| compound | symmetry | system | theory | result | experimental value |
|---|---|---|---|---|---|
| GaPO4 (gallium(III) phosphate) | I-4 | (100) slab, 10.0 Å film | MS2 | ionization potential 8.6 eV | - |
| ordered Mg0.5Zn0.5O | P3m1 | (11-20) slab, 8.2 Å film | HSE | calculated smallest direct gap 3.788 eV | Mg0.5Zn0.5O (alloy, P63mc): band gap 4.5 eV (film) |
| GeSn3O8 | Immm | Cl substituting for O (site 3 of 3), 1 in 16 | r²SCAN | lattice constant a 6.343 Å; lattice constant b 7.019 Å; lattice constant c 6.649 Å; mean distance from the doped site to its 3 nearest neighbours 2.399 Å; change in volume per atom 7.840 % | - |
| HfN3TiZr | Imm2 | neutral titanium antisite on the hafnium site (Ti_Hf), 30-atom cell | r²SCAN | mean outward shift of the defect site's first shell of neighbours -0.012 Å; largest shift of a host atom 0.086 Å | - |